PBEsol+D3(BJ) predicts that Bi$_3$Sb$_3$Se$_4$S$_2$ (P3m1) (remark: doubtful: it includes the strain energy of another functional's geometry) has an E$_f$ of -0.23 eV per atom.

r2SCAN predicts that beta-silicon nitride (P6$_3$/m) has an E$_f$ of -1.28 eV per atom. Measurements on it find a formation enthalpy of -828 kJ/mol (powder, 298.15 K, fluorine combustion calorimetry).

PBEsol predicts that TaW$_4$ (C2/m) has an E$_f$ of -0.07 eV per atom.

PBEsol predicts that VPtNi (Imm2) has an E$_f$ of -0.46 eV per atom.

MACE-MPA-0 (machine-learned potential) predicts that Rh4Ti3Al (Im-3m) has an E$_f$ of -0.84 eV per atom.

r2SCAN+rVV10 gives Zr$_2$VNb$_2$N$_5$ (R3m) (remark: doubtful: it includes the strain energy of another functional's geometry) an E$_f$ of -1.54 eV per atom.

LDA+SOC gives Pb$_3$Sn$_3$STe$_5$ (Pmmm) (remark: doubtful: it includes the strain energy of another functional's geometry) an E$_f$ of -0.28 eV per atom.

PBE+U gives NaCrMnO$_4$ (Pnma) an E$_f$ of -2.09 eV per atom.

PET-OMAD-S (machine-learned potential) predicts that TiMoN2 (P-6m2) has an E$_f$ of -1.13 eV per atom.

PBE gives BaZrO2I2 (P4mm) (remark: doubtful: it includes the strain energy of another functional's geometry) an E$_f$ of -2.33 eV per atom.

PET-OMat-S (machine-learned potential) predicts that InNbCS (R3m) has an E$_f$ of -0.12 eV per atom.

r2SCAN gives cesium bismuthide (Fm$\bar{3}$m) an E$_f$ of -0.50 eV per atom.

r2SCAN predicts that LaRhGe$_3$ (I4mm) has an E$_f$ of -0.81 eV per atom.

PBE predicts that YFe$_2$Cu$_5$Al$_5$ (Cm) has an E$_f$ of -0.23 eV per atom.

MACE-MPA-0 (machine-learned potential) gives ScPb2NbO6 (Pmm2) an E$_f$ of -2.40 eV per atom.

LDA gives Sn$_4$GeSi$_3$ (Pmm2) an E$_f$ of 0.12 eV per atom.

r2SCAN+D3(BJ)-ATM predicts that VNCl (Cmmm) (remark: doubtful: it includes the strain energy of another functional's geometry) has an E$_f$ of -0.87 eV per atom.

PBEsol predicts that Ba2TiPbO6 (Fm-3m) has an E$_f$ of -2.50 eV per atom.

PBE gives AuInTe2 (P3m1) an E$_f$ of -0.28 eV per atom.

PET-OMat-S (machine-learned potential) predicts that CuAuGe2 (Pmn21) has an E$_f$ of 0.07 eV per atom.

revTPSS predicts that Sn3Si4Ge7 (Cm) (remark: doubtful: it includes the strain energy of another functional's geometry) has an E$_f$ of 0.06 eV per atom.

SevenNet-l3i5 (machine-learned potential) gives NiCuAl5 (Cm) an E$_f$ of -0.26 eV per atom.

LDA gives silver cobalt oxide (R$\bar{3}$m) an E$_f$ of -0.90 eV per atom.

LDA predicts that SiGeO$_4$ (Cmmm) has an E$_f$ of -2.61 eV per atom.